Calculated properties

orthorhombic NiSiTi (space group Pnma), -1% biaxial strain parallel to (010) by PBEsol -> volume 12.7 Å³ per atom [measured: unstrained NiSiTi (Pnma): volume = 13.19 Å³/atom (diffraction)]
CaCdF4 (space group P4/mmm), -1.6% biaxial strain in the (100) plane by PET-OMAD-S+D3(BJ) (machine-learned potential) -> volume 12.7 Å³ per atom
GaGe2SbTe5 (space group Cm) by PBEsol -> volume 27.8 Å³ per atom
PtNi (space group R-3m) by PBEsol -> volume 13.0 Å³ per atom
AlAs2Ga4InP4 (space group Cm), -2% biaxial strain parallel to (100) by GFN1-xTB (tight binding) -> volume 22.3 Å³ per atom
β-N4Si3, +0.5% biaxial strain parallel to (0001) by PBE -> volume 10.7 Å³ per atom [measured: unstrained N4Si3 (P63/m): volume = 10.39 Å³/atom (150 K, diffraction)]
ordered Hg0.5Zn0.5Se (space group P3m1), -0.8% biaxial strain parallel to (10-10) by Stillinger-Weber (force field) -> volume 25.0 Å³ per atom
CsCdI2Br (space group Pmmm) by PET-MAD-S 1.6 (machine-learned potential) -> volume 38.9 Å³ per atom
zincblende CHf by PBE -> volume 16.0 Å³ per atom
Co3Pt2Re3 (space group P-6m2) by PBEsol -> volume 13.1 Å³ per atom
Ag2NiSn (space group Pmn21), -2.4% biaxial strain parallel to (010) by PBEsol -> volume 15.9 Å³ per atom
La2Zn17 (space group R-3m), +0.75% uniaxial strain along [1-100] by PET-OMat-S (machine-learned potential) -> volume 17.0 Å³ per atom [measured: unstrained La2Zn17 (R-3m): volume = 16.89 Å³/atom (diffraction)]